Calculated properties

Zn2CdTe3 (space group P3m1); bond-order (force field); volume 29.5 Å³/atom
Sn2STe3 (space group P2/m); LAK; density of states within about 0.4 eV of the Fermi level 0.375 states/eV per atom
SbScSe2Te (space group R3m), nanosheet, layer count 3; LDA (remark: doubtful); work function 3.94 eV
potassium aluminium tetrafluoride (space group I-4m2), (100) face, film 11.0 angstroms in thickness; HSE06@PBE; electron affinity 2.41 eV
SnTiS4 (space group P2/m), nanosheet, 1-layer-thick film; PBE+D3(BJ); mean distance to the nearest neighbour 2.473 Å; height between the outermost atoms 2.923 Å; lattice constant a 3.516 Å; lattice constant b 6.216 Å
Fe2RhCo (space group Cmcm); PBE; volume 12.6 Å³/atom
ordered Sb2Se1.5TeS0.5 (space group Pm); PBE+D3(BJ); mean distance from Te to its 3 nearest neighbours 3.028 Å; mean distance from S to its 3 nearest neighbours 2.697 Å
ZrSeTe (space group P3m1), nanosheet, layer count 2; LDA; density of states within about 0.2 eV of the Fermi level 0.263 states/eV per atom
KLi2PS4 (space group I-42m), neutral Li-on-P antisite, 32-atom cell, from the pure elements; PET-OMat-S (machine-learned potential); formation energy 2.51 eV
KO3Cl phase II; r²SCAN; lattice constant a 5.742 Å; lattice constant c 8.505 Å
GaIn2As2Sb (space group P3m1), substitutional Te on the As site (next to 4 In), 1 out of 8; SCAN (remark: doubtful: it includes the strain energy of another functional's geometry); substitution energy 0.28 eV
VTa3 (space group P2/m), neutral Ta vacancy (14-fold site), -0.8% biaxial strain in the (001) plane (cubic {211}), 32-atom supercell; PBEsol; mean outward shift of the defect site's first shell of neighbours -0.048 Å; largest shift of a host atom 0.294 Å
yttrium monoaluminate, (11-20)-oriented slab, roughly 8 angstroms thick, using the ordered phase's crystallographic axes, outermost oxygen atoms replaced by selenium; PBEsol; computed band gap 2.55 eV
CoRuSi2 (space group P2_1), (100) face, film 4.6 angstroms in thickness; r²SCAN (remark: doubtful: it includes the strain energy of another functional's geometry); surface energy 2.67 J/m2
InY2 (space group P6_3/mmc), (11-20) face, film 5.3 angstroms in thickness; PBE (remark: doubtful: it includes the strain energy of another functional's geometry); surface energy 0.88 J/m2
ordered Ga0.5Al0.5B2N3 (space group P3m1); PBE+D3(BJ); computed widest gap near the Fermi level 3.199 eV; computed gap between filled and empty levels 3.199 eV
PbSnGe6Te8 (space group Cm); revPBE; hole mass (harmonic mean over directions) 0.247 m_e
tetragonal dicopper sulfide, (001) face, film 5.2 angstroms in thickness; r²SCAN; mean distance to the nearest neighbour 2.174 Å; distance between the film's outermost nuclei 3.804 Å; shortest distance between two atoms 2.112 Å
ordered Cd0.5Zn0.5O (space group R3m); PET-OMat-S (machine-learned potential); volume 14.6 Å³/atom
ordered Ge0.5Si0.5P (space group Cm), nanosheet, 1-layer-thick film; PBE+D3(BJ) (remark: doubtful); cleavage energy 0.51 J/m2
lautite (CuAsS); LDA; volume 18.4 Å³/atom; vs measured: volume 19.37 Å³/atom (diffraction)
ruthenia (space group Pa-3), neutral O vacancy, simulation box of 24 atoms; r²SCAN; density of states within about 0.4 eV of the Fermi level 0.558 states/eV per atom
fcc lanthanum metal; PBEsol; volume 34.1 Å³/atom; vs measured: volume 37.03 Å³/atom (diffraction)
ordered SnSi1.5Ge1.5C (space group P1), substitutional B on the C site (next to 1 Si), 1 out of 6; r²SCAN; density of states within about 0.4 eV of the Fermi level 0.091 states/eV per atom